First-principles data

Q: What does r²SCAN, harmonic give for Ti₄Sb₃ (I4̄3d)?
A: The min ω_opt(Γ) (r2SCAN, < 0 if imaginary) is 66 1/cm, the highest zone-centre mode frequency from r²SCAN, neglecting LO–TO splitting is 245 1/cm, the r2SCAN minimum phonon frequency ω_min over cell-doubling modes (< 0 if imaginary) is 52 1/cm, the largest-magnitude imaginary frequency in the r2SCAN phonon spectrum (shown as negative, 0 if none) is 0 1/cm, the ω_max (r2SCAN) is 245 1/cm and the mode-averaged phonon frequency ω_avg from the r2SCAN meta-GGA is 163 1/cm.

Q: What does r²SCAN+rVV10 give for ZnBiSb (I4/mmm) (non-spin-polarized)?
A: The mass per unit volume is 7.63 g/cm3, the cohesive energy is 2.12 eV per atom and the density of states at the Fermi level is 0.388 per eV per atom.

Task: estimate the r²SCAN+rVV10 result for the Sc₃ZrO(010) surface (Cm).
Answer: surface energy per unit area 1.7 J/m^2

Q: What does r2SCAN give for the Sc₄SbTe₃(100) surface (I4/mmm)?
A: The surface energy per unit area is 0.5 J/m^2.

Q: What does r2SCAN give for Fe₅Co₄Ge (R3̄m)?
A: The magnetic moment is 2.0 Bohr magnetons per atom.

Task: estimate the LDA result for Sr₃AlSb₃ (Cmce).
Answer: mass per unit volume 4.83 g/cm3 and ΔE vs. competing phases -8 meV atom⁻¹
In experiments on Sr3AlSb3 (Cmce), the density is 4.58 g/cm³ (orthorhombic, X-ray density).

Task: estimate the r2SCAN result for Y₄Ga₂N (I4/mmm).
Answer: bulk modulus B0 77 GPa

Task: estimate the HSE06 result for CsScW2O8 (P-3m1).
Answer: calculated bandgap energy 5.9 eV

Q: What does r²SCAN+rVV10 give for BaGaBi₂ (Cmcm)?
A: The mass per unit volume is 7.61 g/cm3, the ΔE vs. competing phases is 120 meV atom⁻¹, the cohesive energy is 3.11 eV per atom and the density of states at the Fermi level is 0.56 per eV per atom.

Q: What does r²SCAN+rVV10, against HSE06's band edges give for interstitial H in Cu2InGaTe2Se2 (C2)?
A: The min(ET − EV, EC − ET) for the deepest defect level is 0.37 eV, the defect donor level below the conduction band edge is 0.37 eV, the EA − EV is 0.61 eV and the defect formation energy of interstitial hydrogen in the +1 charge state for EF at the top of the valence band is 1.23 eV.

Task: estimate the r2SCAN result for CdZnSi2As4 (I-4).
Answer: shear modulus G 41 GPa and tensile modulus 103 GPa

Task: estimate the r2SCAN result for B4 zinc oxide (non-spin-polarized).
Answer: E_f -1.6 eV per atom
In the lab, ZnO (zincite, P63mc) shows a formation enthalpy of -83.7 kcal/mol (298 K).

Task: estimate the r²SCAN+rVV10 result for LaIn₄ (Cmmm).
Answer: E_f -0.5 eV per atom

Task: estimate the r2SCAN result for Ti₄N₅ (I4/m).
Answer: difference in adsorption energy (Cl minus OH) at the r2SCAN level -0.466 eV

Task: estimate the HSE06 result for Al₂Si₂O₇ (C2/c).
Answer: calculated bandgap energy 7.2 eV

Task: estimate the LDA result for BaPt₃Cu₂ (P6/mmm).
Answer: magnetic moment 0.0 Bohr magnetons per atom

Q: What does r2SCAN give for Bi3SbTe6 (P21/m)?
A: The calculated bandgap energy is 0.7 eV.

Task: estimate the r²SCAN+rVV10 result for Ba₆ZrO₈ (Fm3̄m).
Answer: mass per unit volume 5.61 g/cm3, ΔE vs. competing phases 70 meV atom⁻¹ and cohesive energy 5.86 eV per atom

Q: What does the study of adsorption in HSE06+D4 (starting from r²SCAN's structures) give for the (110) surface of Na2NiP2 (Cmcm) (remark: at this coverage)?
A: The adsorption energy of hydrogen from HSE06 with the D4 dispersion correction is 0.68 eV and the HSE06+D4 adsorption energy difference ΔE_H* − ΔE_CO* is 0.96 eV.

Task: estimate the r²SCAN+rVV10 result for distrontium iridium tetroxide (I4₁/acd).
Answer: bulk modulus B0 148 GPa
In experiments on Sr2IrO4 (I41/acd), the bulk modulus is 162 GPa (20 K, synchrotron powder XRD in a diamond anvil cell with helium).

Q: What does r2SCAN give for Ta₃Ni₄ (I4/mmm)?
A: The mass per unit volume is 13.49 g/cm3, the ΔE vs. competing phases is 30 meV atom⁻¹, the cohesive energy is 6.34 eV per atom and the density of states at the Fermi level is 0.47 per eV per atom.

Task: estimate the r2SCAN result for the ErLu₂Fe₉(101̄1) surface (R3̄m).
Answer: work function φ 3.2 eV

Q: What does r2SCAN give for VZn₂Al (P4/mmm)?
A: The atomic volume is 14 Å³/atom.

Q: What does r²SCAN+rVV10 give for BaLaCuTe₃ (Cmcm)?
A: The atomic volume is 33 Å³/atom.
When BaLaCuTe3 (Pnma) is measured, the volume is 32.60 Å³/atom (diffraction).